First-principles data

Calculations on tetragonal Zn3Ge7P6 (P-42m) with hybrid DFT (HSE06) yield a theoretical energy gap of 0.79 eV.

With DFT (r2SCAN), we obtain for Tb2SeS (R3m) (remark: 4f levels left out) a theoretical energy gap of 0.00 eV.

With DFT (r2SCAN), we obtain for cubic LiY6Mg22 (Fm-3m) a theoretical energy gap of 0.00 eV.

With G0W0 with spin-orbit coupling, we obtain for monoclinic Li2GaAlO4 (P2/m) a theoretical energy gap of 8.08 eV.

Calculations on InGaS2 (R3m) with hybrid DFT (HSE06) yield a theoretical energy gap of 2.37 eV.

With hybrid DFT (HSE06), we obtain for Ga2ZrO5 (Cmcm) a theoretical energy gap of 5.28 eV.

Calculations on trigonal B4As3S4 (P-3) with G0W0 with spin-orbit coupling yield a theoretical energy gap of 1.76 eV.

With hybrid DFT (HSE06), we obtain for TaO2 (I41/a) a theoretical energy gap of 1.36 eV. In experiments on TaO2 (P42/mnm), the band gap is 0.3 eV (film, spectroscopic ellipsometry).

With hybrid DFT (HSE06), we obtain for orthorhombic GeSi2 (Pbam) a theoretical energy gap of 1.47 eV.

Calculations on MgZnSiO4 (Imma) with DFT (r2SCAN) yield a theoretical energy gap of 3.48 eV.

With hybrid DFT (HSE06), we obtain for monoclinic Cd2Si2SbAs3 (C2) a theoretical energy gap of 1.12 eV.

Calculations on monoclinic (SF6)(F2) (C2/m) with hybrid DFT (HSE06) yield a theoretical energy gap of 6.26 eV.

Calculations on Y2Sn3Te6 (C2/m) with r²SCAN+rVV10 yield a theoretical energy gap of 0.88 eV.

With DD-r²SCANH with spin-orbit coupling, we obtain for tetragonal Be2PoTe (P-4m2) a theoretical energy gap of 1.75 eV.

Calculations on orthorhombic Mn3Rh2AuHg2 (Pmm2) with DFT (r2SCAN) yield a theoretical energy gap of 0.00 eV.

With r²SCAN+rVV10, we obtain for hexagonal Sr2GaAl (P6_3/mmc) a theoretical energy gap of 0.00 eV.